Computed values

| crystal | space group | system | theory | remark | result | measured |
|---|---|---|---|---|---|---|
| LaNiBN | P4/nmm | F substituting for N, 12.5% F | DFT (PBE) | - | density of states within about 0.4 eV of the Fermi energy 0.445 states/eV per atom | - |
| HfTiC (100) | No. 65 | 14.1 Å thick layer | DFT (PBE) | - | E_surf 2.17 J m⁻² | - |
| Si8C5Ge3 | No. 81 | C-site N (NC) (site 4 of 4), 1-in-10 replacement | DFT (PBEsol) | - | a-axis lattice constant 4.834 Å; unit cell dimension c 9.353 Å; mean dopant-site bond length (CN = 4) 2.044 Å; relative change in mean atomic volume -0.343 % | - |
| Mo2SSe2Te | P3m1 | Sb substituting for Te (site 2 of 2), 1 in 6 | DFT-LDA | doubtful | net magnetic moment of the simulation cell (spin only) 0.000 μB; largest local spin magnetic moment μ_spin 0.000 μB | - |
| LaAl4 (100) | No. 139 | 8.7 Å thick layer | DFT (PBE) | - | WF 3.82 eV | - |
| zinc-blende Si0.5Ge0.5 (110) | No. 216 | 11.8 Å layer with hydrogen surface passivation | r2SCAN meta-GGA | - | distance between the slab's top and bottom atomic planes, not counting H 9.750 Å; closest contact distance among atoms other than hydrogen 2.384 Å | - |
| AlGaN2 | P-4m2 | (100) surface, 11.0 Å film | DFT (PBE) | doubtful: it includes the strain energy of another functional's geometry | E_surf 2.00 J m⁻² | - |
| cubic cadmium selenide (110) | No. 216 | 4.3 Å thick layer | DFT (PBEsol) | - | ionisation energy 5.71 eV | CdSe (phase not stated): ionisation energy 6.62 eV (single crystal, (110) face, 1x1 surface) |
| CeNi2SiGe (100) | No. 107 | 6.1 Å thick layer | PET-OMat-S (machine-learned potential) | - | E_surf 1.42 J m⁻² | - |
| LiMgAs (100) | No. 129 | 7.9 Å thick layer | rev-vdW-DF2 | - | conduction band minimum below the vacuum level 3.67 eV | - |
| Al2Cu (10-10) | No. 164 | 10.0 Å thick layer | EAM (force field) | - | E_surf 1.24 J m⁻² | - |
| RuIrGe2 (010) | No. 31 | 5.9 Å thick layer | DFT (PBEsol) | - | WF 4.99 eV | - |
| BaSrH3NO6 | No. 174 | - | MACE-MPA-0 (machine-learned potential) | doubtful: the cell is unstable against strain in DFT | shear modulus (VRH average) 20.47 GPa; Young's modulus (Voigt–Reuss–Hill average) 53.81 GPa | - |
| Cd2STe | Pmn21 | - | WC | - | volume per atom 28.9 Å3/atom | - |
| K4ZnPAs (11-20) | No. 160 | 11.3 Å thick layer | DFT (PBEsol) | - | E_surf 0.31 J m⁻² | - |
| Ga2NbSbO8 | No. 8 | neutral Ga vacancy (VGa) (site 2 of 2), 36-atom simulation cell | optB88-vdW | - | net magnetic moment of the simulation cell (spin only) 3 μB; largest local spin magnetic moment μ_spin 0.928 μB | - |
| pyrite-type palladium diselenide (100) | - | 6.3 Å thick layer | DFT (PBEsol) | - | WF 5.03 eV | PdSe2 (puckered pentagonal layered, Pbca): work function 4.88 eV (film, 20 layers, Kelvin probe force microscopy) |
| Al2NP | P3m1 | - | MACE-MPA-0 (machine-learned potential) | without LO-TO splitting | ω_max(Γ) 642 cm^-1 | - |
| CsCl-type AlCo | - | - | MACE-MPA-0 (machine-learned potential) | doubtful: the cell and its end members may not have kept one structure | ΔH_mix from the Fm-3m end members Al and Co -613.2 meV per atom | - |
| ZrTaC2 (110) | No. 123 | 9.2 Å thick layer | DFT (PBEsol) | doubtful: it includes the strain energy of another functional's geometry | E_surf 1.69 J m⁻² | - |
| GaAlNAs (11-20) | No. 156 | 7.0 Å thick layer | PET-MAD-S 1.6 (machine-learned potential) | - | E_surf 0.13 J m⁻² | - |
| CuBr2 (copper(II) bromide) | No. 12 | isolated sheet, 3-layer slab | PBE+D3(BJ) | - | WF 5.94 eV | - |
| PtNiGeSi (010) | No. 26 | 17.9 Å thick layer | DFT (PBE) | - | ⟨d_NN⟩ 2.376 Å; separation of the film's two opposite outermost atomic planes 16.58 Å; shortest nearest-neighbor distance 2.321 Å | - |
| SiTiN2 | No. 166 | - | DFT (PBEsol) | - | density of states within about 0.4 eV of the Fermi energy 0.206 states/eV per atom | - |
| Co | - | (0001) film, about 14 Å thick | DFT (PBE) | - | total magnetic moment per atom 1.67 Bohr magnetons per atom | - |
| monoclinic GaTe | C2/m | sheet, 2 layers | HSE06@PBE | - | computed lowest direct band-gap energy E_dir 1.518 eV | GaTe (C2/m): band gap 1.67 eV (nanostructure, 4 layers, room-temperature photoluminescence peak) |
| Suzuki-type Li6MgCl8 | No. 225 | neutral Cl vacancy (VCl) (5-fold site), 30-atom simulation cell | DFT (PBE) | - | net magnetic moment of the simulation cell (spin only) 1 μB; largest local spin magnetic moment μ_spin 0.057 μB | - |
| ordered Hf0.125Ti0.875Si | No. 6 | Si-site Al (AlSi) (site 8 of 8), 6.25% Al-doped | r2SCAN meta-GGA | - | a-axis lattice constant 8.261 Å; lattice parameter b 3.661 Å; unit cell dimension c 8.301 Å; mean dopant-site bond length (CN = 9) 2.639 Å; relative change in mean atomic volume 0.807 % | - |
| MnVO4 (100) | No. 65 | 12.6 Å thick layer | DFT (PBEsol) | - | density of states within about 0.2 eV of the Fermi energy 0.483 states/eV per atom; spin polarization P close to the Fermi level -35.91 %; largest local spin magnetic moment μ_spin 2.588 μB | - |
| thortveitite-type indium germanate | No. 12 | In-site Pb (PbIn), 1-in-6 replacement | DFT (PBE) | - | a-axis lattice constant 6.856 Å; lattice parameter b 9.012 Å; unit cell dimension c 4.997 Å; mean dopant-site bond length (CN = 6) 2.404 Å; relative change in mean atomic volume 1.663 % | - |
| Rb2KAuO | No. 123 | - | DFT (PBE) | - | highest Gamma-point phonon wavenumber of the calculated cell 216.2 cm^-1 | - |
| 3R-molybdenum disulfide | - | isolated sheet, 2-layer slab | DFT-LDA | doubtful | conduction band minimum below the vacuum level 4.37 eV | MoS2 (P63/mmc): electron affinity 4 eV |